Simulation summary

LaSc5Rh4 in P4/mmm, neutral missing rhodium atom (v_Rh) (site 1 of 2), 40 atoms/cell by r2SCAN -> DOS within ~0.4 eV of EF 0.653 states/eV per atom
Pb3SnSe4 in Pmn2_1, neutral lead on the selenium site (Pb_Se) (site 3 of 3), vs. pure elements, 32 atoms/cell by HSE06 (remark: doubtful: it includes the strain energy of another functional's geometry) -> defect formation energy 2.83 eV
HfTi2V2N5(110) in I4/mmm, 6.3 Å slab by LDA -> work function Φ 3.31 eV
V2Mo3 in R-3m, neutral Mo vacancy (next to 2 Mo and 6 V), 35-atom cell by r2SCAN -> DOS within ~0.4 eV of EF 0.743 states/eV per atom
Ti3Zr2C2N3(100) in C2/m, 9.0 Å slab by r2SCAN -> work function Φ 3.95 eV
Ta4FeZn in P4/mcc by vdW-DF3-opt1 -> DOS within ~0.4 eV of EF 1.071 states/eV per atom
Ti3IrPdIn3 in P-6, zirconium substituting for titanium (Zr_Ti), 1 out of 9 by vdW-DF2 -> DOS within ~0.4 eV of EF 0.728 states/eV per atom
TlGaO2 in Ima2 by MACE-MPA-0 (machine-learned potential) -> average volume per atom 16.6 Å3/atom
Rh3Cu3S8 in R-3m by PBEsol+SOC -> DOS within ~0.4 eV of EF 0.650 states/eV per atom
KRhSe2 in R3m by PET-OMAD-S (machine-learned potential) -> average volume per atom 22.3 Å3/atom
Hf2RuSi2 in C2/m by r2SCAN -> lattice parameter a 9.914 Å, b-axis lattice constant 3.997 Å, unit cell dimension c 9.422 Å, mass per unit volume 10.39 g/cm³, avg. NN distance rNN 2.508 Å, β angle of the conventional unit cell 118.3 degrees
strontium zirconate in C2/c by r2SCAN+D3(BJ) -> average volume per atom 15.4 Å3/atom [experimental value: SrZrO3 (Pnma): volume 13.79 Å³/atom (diffraction)]